First-principles data

r2SCAN-L predicts that V2MoPd (P4/nmm) has a V/N of 14 Å^3/atom.
WC predicts that La3ScO (Pm-3m) has a V/N of 26 Å^3/atom.
HSE06+D3(BJ) predicts that Tl₂Ga₂Se₃Te (R3m, No. 160) (+1.6% biaxial strain in the (0001) plane) has a V/N of 28 Å^3/atom.
r2SCAN+SOC gives Ta6O (C2/m) (at 20 GPa) a V/N of 15 Å^3/atom.
optPBE-vdW predicts that Fr₅HBr₄ (I4/m, No. 87) has a V/N of 49 Å^3/atom.
r²SCAN gives ZrNiCuAl (F-43m) a V/N of 14 Å^3/atom.
PET-OMat-S (machine-learned potential) predicts that ordered In₀.₅Al₀.₅N (P3m1, No. 156) (+1.5% uniaxial strain along [0001]) has a V/N of 13 Å^3/atom.
CHGNet 0.3.0 (machine-learned potential) gives InGa₃PAs₃ (R3m, No. 160) a V/N of 24 Å^3/atom.
HSE gives Ba2Ta2O7 (Imma) a V/N of 15 Å^3/atom.
r²SCAN gives RuIr2Ag (P3m1) a V/N of 15 Å^3/atom.
GGA-PBEsol gives HfTa₅Sn₂ (P-4m2, No. 115) a V/N of 19 Å^3/atom.
GGA-PBEsol predicts that In₄GaP₄Sb (R3m, No. 160) has a V/N of 26 Å^3/atom.
mBEEF predicts that antiperovskite Cu₃ZnN has a V/N of 12 Å^3/atom.
PET-MAD-S 1.6+D3(BJ) (machine-learned potential) gives ordered Sc₀.₅Al₀.₅N (P-4m2, No. 115) (-1% biaxial strain in the (110) plane) a V/N of 12 Å^3/atom.
DFT-LDA predicts that Cu₂ZrP₂ (P-3m1, No. 164) has a V/N of 15 Å^3/atom.
GGA-PBEsol gives In₅PAsSb₃ (Imm2, No. 44) a V/N of 31 Å^3/atom.
r²SCAN gives TaMo₆ (R-3m, No. 166) (-2% biaxial strain in the (0001) plane) a V/N of 16 Å^3/atom.
optB86b-vdW predicts that WRu₂Ga (P4/mmm, No. 123) has a V/N of 14 Å^3/atom.
HSE predicts that ordered Cd₀.₅Mg₀.₅O (P6₃/mmc, No. 194) has a V/N of 16 Å^3/atom.
revTPSS gives Ba₂RuRhGe₂ (P-4m2, No. 115) a V/N of 25 Å^3/atom.
GGA-PBEsol gives ordered Ta₀.₅Nb₀.₅Mo₄ (Cmmm, No. 65) (+1% biaxial strain in the (001) plane) a V/N of 16 Å^3/atom.
GGA-PBEsol predicts that LaRhF6 (R-3) has a V/N of 17 Å^3/atom.
GGA-PBEsol predicts that W₂IrNi (Pmmm, No. 47) has a V/N of 14 Å^3/atom.
r²SCAN predicts that Mg₂S₃O (P2₁, No. 4) has a V/N of 16 Å^3/atom.
GGA-PBEsol predicts that NaBO₂ (sodium metaborate) (Cmc2₁, No. 36) (+3% uniaxial strain along [010]) has a V/N of 13 Å^3/atom. In the lab, unstrained NaBO2 (R-3c) shows a volume of 11.08 Å³/atom (diffraction).
GGA-PBEsol predicts that ordered In₀.₇₅Al₀.₂₅N (P-43m, No. 215) has a V/N of 14 Å^3/atom.
r²SCAN predicts that ordered InAs₀.₈Sb₀.₂ (R3m, No. 160) (at 1 GPa) has a V/N of 29 Å^3/atom.
r²SCAN gives Hf₂TiN₂ (R-3m, No. 166) a V/N of 13 Å^3/atom.
DFT-LDA predicts that Al₇GaC₂O₈ (Cm, No. 8) has a V/N of 12 Å^3/atom.
r²SCAN gives ordered Sc₀.₂Ga₀.₈N (I4/m, No. 87) a V/N of 10 Å^3/atom.
r2SCAN+D3(BJ) predicts that Tl₂PBi (I-42d, No. 122) has a V/N of 33 Å^3/atom.
GGA-PBEsol predicts that CaAgAsO₄ (Cmcm, No. 63) has a V/N of 14 Å^3/atom.